First-principles data

Formula & Symmetry & System & Theory & Remark & Result & observed \\
\hline
Cr2 Ga2 La1 & No. 139 & - & DFT (r2SCAN) & - & density of states within about 0.2 eV of the Fermi level 0.782 states/eV per atom; largest spin moment on one atom 3.503 μB & - \\
MnFe4Pt3Pd4 & Pmmm & - & MACE-MPA-0 (machine-learned potential) & not the ground state & shear modulus (Hill average) 76.70 GPa; Young's modulus (Hill average) 201.3 GPa; Poisson's ratio (Hill average) 0.313; longitudinal speed of sound in a polycrystal 4.786 km/s; transverse speed of sound in a polycrystal 2.499 km/s; elastic Debye temperature 341.1 K & - \\
Ag4 Sb1 Sn1 & No. 99 & - & SevenNet-l3i5 (machine-learned potential) & - & shear modulus (Hill average) 8.66 GPa; Young's modulus (Hill average) 24.92 GPa; elastic constant C11 78.04 GPa; elastic constant C12 62.31 GPa; elastic constant C13 59.24 GPa; elastic constant C33 94.41 GPa & - \\
Ta2O5 & P-1 & - & GLLB-SC & - & electron effective mass 0.98 m_e & - \\
RbPbRhF6 & F-43m & at 4 GPa & DFT (r2SCAN) & doubtful & hole mass (harmonic mean over directions) 5.022 m_e & - \\
Al3 Ga2 In1 P6 & No. 156 & - & DFT (r2SCAN) & - & formation energy -0.58 eV/atom & - \\
In2 S8 Zn5 & No. 119 & - & hybrid DFT (HSE06) & - & volume 21.9 Å³/atom & - \\
Fe2 S3 & No. 11 & - & hybrid DFT (HSE06) & doubtful: it relaxed to a cell whose proportions differ from the given one's by over 8% & formation energy -0.28 eV/atom & - \\
S1 Se1 & No. 5 & - & DFT (LDA) & - & calculated smallest direct gap 1.451 eV & - \\
In1 N8 Sc1 Y6 & No. 10 & - & hybrid DFT (HSE06) & - & calculated smallest direct gap 1.473 eV & - \\
ST12 Ge & - & - & hybrid DFT (HSE06) & - & electron effective mass 0.11 m_e & Ge (Fd-3m): electron mass 0.08 m_e (smallest effective mass) \\
I6 In1 Pb1 Sc1 & No. 149 & - & DSH & - & calculated band gap 3.23 eV & - \\
TiMn2Ga5 & I4/mmm & - & DFT (r2SCAN) & - & density of states within about 0.2 eV of the Fermi level 0.333 states/eV per atom; spin polarisation near the Fermi level -24.92 %; largest spin moment on one atom 3.209 μB & - \\
B2 Ga1 Lu1 O6 & No. 148 & (0001) plane strained biaxially by +3% & DFT (r2SCAN) & - & electron effective mass 0.56 m_e & - \\
As2 Cr1 & No. 205 & - & DFT (r2SCAN) & - & formation energy -0.08 eV/atom & - \\
Cu1 Hf1 In1 & No. 189 & - & DFT (PBEsol) & - & formation energy -0.20 eV/atom & - \\
Be1 Cd1 O4 Si1 & No. 82 & using the BeCdGeO$_{4}$ cell parameters & TM & - & hole mass (harmonic mean over directions) 1.892 m_e & - \\
Al5 Ni6 Si1 & No. 65 & - & SevenNet-l3i5 (machine-learned potential) & without LO-TO splitting & highest zone-center phonon 354 cm-1 & - \\
Ga1 Nb6 Pd1 & No. 200 & - & DFT (LDA) & doubtful: it includes the strain energy of another functional's geometry & formation energy -0.18 eV/atom & - \\
YPdSn2 & P4/nmm & - & DFT (r2SCAN) & - & lowest optical phonon at the zone centre (negative if imaginary) 48.48 cm⁻¹ & - \\
In3 Sc1 Zr2 & No. 65 & (010) plane strained biaxially by -2.4% & DFT (r2SCAN) & - & lattice constant a 4.356 Å; lattice constant b 13.72 Å; lattice constant c 4.304 Å; density 7.382 g/cm³; mean distance to the nearest neighbour 3.062 Å; shortest distance from Sc to its first shell of neighbours 3.062 Å & - \\
Fe17 La2 & No. 166 & (0001) plane strained biaxially by +1% & DFT (PBEsol) & - & strain normal to the (0001) plane -1.024 % & - \\
Ta & No. 227 & - & rMS-RPBEl & - & volume 18.4 Å³/atom & Ta (P-421m): volume 18.34 Å³/atom (diffraction) \\
C$_{4}$H$_{10}$Se & No. 1 & (010) plane strained biaxially by +0.5% & DFT (r2SCAN) & - & hole mass (harmonic mean over directions) 3.936 m_e & - \\